First-principles data

Within RPBE, HCrO2 (space group Pm) is found to have a highest spin moment of any atom of 2.734 Bohr magnetons.
HfTi<sub>3</sub>Si<sub>8</sub> (space group C222, orthorhombic) was studied in LAK (remark: doubtful: it includes the strain energy of another functional's geometry), where its formation energy per atom equals -0.4 eV/atom.
SrCu<sub>2</sub>N<sub>2</sub> (space group P2/m, monoclinic) (biaxially strained by -0.75% in the (010) plane) was studied in DFT (PBE), where its V/N equals 14 Å^3/atom.
Na<sub>3</sub>As (space group P6<sub>3</sub>/mmc, hexagonal) was studied in DFT (PBEsol), where its softest optical mode frequency at q = 0 (negative if unstable) equals 57.74 cm-1.
Within DFT (PBEsol), Pb2ZrGeN4 (space group Cm) (-1% biaxial strain in the (100) plane) is found to have a largest N–ligand distance in the first coordination shell of 2.314 Å and a lattice strain perpendicular to the (100) planes of 0.956 %.
CoRu (space group R-3m, rhombohedral) was studied in DFT (PBEsol) (remark: not the ground state; doubtful), where its net magnetic moment μ equals 0.3 μB per atom.
HfZrGe<sub>2</sub>O<sub>8</sub> (space group P-4m2, tetragonal) was studied in MACE-MPA-0 (machine-learned potential), where its softest optical mode frequency at q = 0 (negative if unstable) equals 60.64 cm-1.
NaCoO<sub>2</sub> (space group P-3m1, trigonal) was studied in DFT (PBE), where its formation energy per atom equals -1.3 eV/atom.
Within DFT (r2SCAN), 3C-SiC (space group F-43m, cubic) is found to have a calculated density of 3.224 g/cc, an average nearest-neighbour interatomic distance of 1.886 Å, a lattice parameter along the a axis of 4.355 Å and a shortest interatomic distance involving Si of 1.886 Å. In experiments on it, the density is 3.217 g/cm³ (β, zincblende, x-ray) and a = 4.358 Å (β).
zinc-blende GaSb (space group F-43m) was studied in DFT (PBEsol), where its B<sub>0</sub> equals 52 GPa. Experiment gives it a bulk modulus of 56.5 GPa.
MnFe<sub>2</sub> (space group P-3m1, trigonal) (biaxially strained by -2% in the (0001) plane) was studied in DFT (PBEsol), where its lattice strain perpendicular to the (0001) planes equals 1.258 %.
Within DFT (PBE), rock-salt HfN (space group Fm-3m) is found to have a V/N of 12 Å^3/atom. Measurements on it find a volume of 11.53 Å³/atom (diffraction).
FeB-type HfSi (space group Pnma) (+1.2% biaxial strain in the (100) plane) was studied in DFT (PBEsol), where its largest Si–ligand distance in the first coordination shell equals 2.868 Å and its lattice strain perpendicular to the (100) planes equals -0.979 %.
Ag (space group Fm-3m, cubic) (uniaxial strain ∥ [001]: -1%) was studied in DFT (PBEsol), where its V/N equals 17 Å^3/atom. When unstrained Ag (Fm-3m) is measured, the volume is 17.06 Å³/atom (diffraction).
Within GW (G0W0 from PBE), WO<sub>3</sub> (space group Pm-3m, cubic) is found to have a calculated minimum direct band gap of 2.056 eV. Measurements on WO3 (P21/c) find a smallest direct gap of 3.5 eV (direct optical gap, photoelectrochemical).
Nb<sub>6</sub>PtAu (space group Pm-3, cubic) (biaxially strained by -2.4% in the (001) plane) was studied in DFT (PBEsol), where its density of states within about 0.2 eV of the Fermi energy equals 1.159 states/eV per atom.
TaAl (space group Cmmm) was studied in DFT (PBEsol), where its softest optical mode frequency at q = 0 (negative if unstable) equals 169.2 cm-1.
Within DFT (PBEsol), CoNiCu<sub>2</sub> (space group P4mm, tetragonal) is found to have a lattice parameter along the a axis of 2.479 Å, a c lattice constant of 7.063 Å, a calculated density of 9.361 g/cc and an average nearest-neighbour interatomic distance of 2.443 Å.
NiCuAl (space group P3m1, trigonal) was studied in EAM (force field) (remark: doubtful: it relaxed to a cell whose proportions differ from the given one's by over 8%), where its isotropic shear modulus μ (Hill approximation) equals 24.63 GPa, its Hill Young's modulus E<sub>H</sub> equals 65.83 GPa, its elastic constant C<sub>11</sub> equals 109.5 GPa, its elastic constant C<sub>12</sub> equals 48.88 GPa, its elastic constant C<sub>13</sub> equals 39.05 GPa and its elastic constant C<sub>33</sub> equals 131.1 GPa.
Within PBE+U, Rb<sub>4</sub>Ni<sub>3</sub>ZnF<sub>12</sub> (space group Im-3m, cubic) is found to have a formation energy per atom of -2.7 eV/atom.
GeSiO4 (space group P63mc) (at 5 GPa) was studied in rigid-ion Morse (force field), where its V/N equals 18 Å^3/atom.
Within DFT (PBE), SrZrO3 (space group I4/mcm) (on the lattice of SrRuO3) is found to have a calculated E<sub>gap</sub> of 4.0 eV.
PbGe<sub>3</sub>O<sub>8</sub> (space group Cmmm, orthorhombic) was studied in hybrid DFT (HSE06), where its calculated minimum direct band gap equals 2.059 eV.
Within DFT (r2SCAN), NaFeO<sub>2</sub> (space group C2/m, monoclinic) (uniaxial strain ∥ [001]: +2%) is found to have a highest spin moment of any atom of 4.073 Bohr magnetons. Measurements on unstrained NaFeO2 (β, Pna21) find an ordered moment of 4.2 μB (for Fe, 290 K).
CoZnTe<sub>2</sub> (space group R-3m, rhombohedral) was studied in MACE-MPA-0 (machine-learned potential), where its V/N equals 21 Å^3/atom.
Within DFT (PBE), Al<sub>3</sub>PAsSb (space group Cm, monoclinic) is found to have a calculated E<sub>gap</sub> of 0.9 eV.
Within PBE+D3(BJ), W4S3Se5 (space group Pm) is found to have a shortest S–X distance (X in the first shell) of 2.404 Å and a largest S–ligand distance in the first coordination shell of 2.416 Å.
Within DFT (PBEsol), RuNiAl<sub>2</sub> (space group P4/mmm, tetragonal) is found to have a B<sub>0</sub> of 192 GPa.
Within PET-OMat-S (machine-learned potential), PtNi<sub>2</sub> (space group I4/mmm, tetragonal) (uniaxial strain ∥ [110]: -0.8%) is found to have a strain energy of 0.416 meV atom⁻¹ and a uniaxial stress (tension positive) of -1.398 GPa.
In<sub>6</sub>PAs<sub>5</sub> (space group P3m1, trigonal) was studied in PW91 (remark: doubtful: it includes the strain energy of another functional's geometry), where its formation energy per atom equals -0.2 eV/atom.
HfTiN<sub>2</sub> (space group C2/m, monoclinic) was studied in DFT (PBEsol), where its shortest Ti–X distance (X in the first shell) equals 2.120 Å and its largest Ti–ligand distance in the first coordination shell equals 2.249 Å.
Within GFN1-xTB (tight binding), GeSi<sub>3</sub> (space group P2<sub>1</sub>/m, monoclinic) is found to have a V/N of 23 Å^3/atom.